Computed values

Calculations on orthorhombic MnB2 (manganese diboride) [Cmmm] with r²SCAN+rVV10 (remark: not the ground state) yield a volume of 7.8 Å³ per atom. Experimentally, MnB2 (P6/mmm) has a volume of 7.92 Å³/atom (diffraction).
Calculations on trigonal ordered Ga0.25Al0.75N [P3m1] (pressurized to 20 GPa) with r2SCAN yield a volume of 9.8 Å³ per atom.
Calculations on rhombohedral KNa2Au3SbAs [R3m] with SOGGA yield a volume of 24.1 Å³ per atom.
Calculations on orthorhombic Li2SrGeSe2S2 [Fmm2] with PBEsol yield a volume of 21.8 Å³ per atom.
With PBEsol, we obtain for orthorhombic MgHg2Te3 [Imm2] (pressurized to 4 GPa) a volume of 31.4 Å³ per atom.
Calculations on tetragonal Ti6Zn2Al3In [I4mm] with SevenNet-l3i5 (machine-learned potential) yield a volume of 16.3 Å³ per atom.
With GFN1-xTB (tight binding), we obtain for 1T-NbSe2 [P-3m1] a volume of 17.3 Å³ per atom. In the lab, NbSe2 (P-6m2) shows a volume of 22.24 Å³/atom (diffraction).
With SevenNet-l3i5 (machine-learned potential), we obtain for FeCuP [P4/nmm] a volume of 12.3 Å³ per atom.
With PBEsol, we obtain for tetragonal NaPtPS4 [I4/mcm] a volume of 23.1 Å³ per atom.
With SevenNet-l3i5 (machine-learned potential), we obtain for trigonal InGa2N2As [P3m1] (+3.6% (10-10) biaxial strain) a volume of 17.3 Å³ per atom.
With HSE06, we obtain for trigonal LaZrCu2Sb2 [P-3m1] a volume of 21.7 Å³ per atom.
With PBEsol, we obtain for monoclinic Sc3Bi2S [C2/m] a volume of 23.0 Å³ per atom.
With PBEsol, we obtain for Cu3Al2GaS6 [C2/m] a volume of 18.5 Å³ per atom.
With PET-MAD-S 1.6 (machine-learned potential), we obtain for monoclinic Ag2AuGaF6 [C2/m] a volume of 14.0 Å³ per atom.
Calculations on tetragonal SrFe2PAs [I4mm] with PBEsol yield a volume of 16.6 Å³ per atom.
With HSE06, we obtain for Ba2VO4 [I4/mmm] a volume of 15.0 Å³ per atom.
With PBEsol, we obtain for monoclinic Zn4TaNbN6 [Cm] a volume of 12.4 Å³ per atom.
With r2SCAN, we obtain for Cd2HgZnTe4 [R3m] a volume of 33.6 Å³ per atom.
With r²SCAN+D3(BJ)-ATM+SOC, we obtain for YRhC2 [Amm2] a volume of 13.2 Å³ per atom.
With r²SCAN+D3(BJ)-ATM, we obtain for monoclinic TaNb2Mo3Al2 [C2] a volume of 16.1 Å³ per atom.
Calculations on orthorhombic SiSSe [Cmmm] with PBEsol+D3 yield a volume of 23.3 Å³ per atom.
With r2SCAN, we obtain for HfTaGa [P4/nmm] a volume of 18.5 Å³ per atom.
With r2SCAN, we obtain for tetragonal Hf4AlPb [I422] a volume of 21.5 Å³ per atom.
Calculations on rhombohedral BaRh2Sn [R-3m] (+1.5% [0001] uniaxial strain) with r2SCAN yield a volume of 25.6 Å³ per atom.
With PBEsol, we obtain for CaMgCu [P4/nmm] a volume of 22.5 Å³ per atom.
Calculations on tetragonal Zn2SiTe4 [I-42m] with PBEsol yield a volume of 29.3 Å³ per atom.
With SevenNet-0 (machine-learned potential), we obtain for InGaZnO4 [R3m] a volume of 12.2 Å³ per atom.
Calculations on orthorhombic Gd2CoIr5Pt4 [Immm] with MACE-MPA-0 (machine-learned potential) yield a volume of 17.6 Å³ per atom.
Calculations on tetragonal Ag2Cu2BiSb [P-4m2] with MACE-MPA-0 (machine-learned potential) yield a volume of 20.9 Å³ per atom.
Calculations on In2Sc2Zr [I4/mmm] with TM yield a volume of 22.9 Å³ per atom.
With WC, we obtain for rhombohedral CaZn2WO6 [R3] a volume of 11.8 Å³ per atom.
Calculations on cubic Cs2WBr6 (cesium hexabromotungstate(IV)) [Fm-3m] with r2SCAN (remark: doubtful: a missing or small moment may come from starting with too little spin, or none) yield a volume of 34.7 Å³ per atom. In the lab, it shows a volume of 34.34 Å³/atom (diffraction).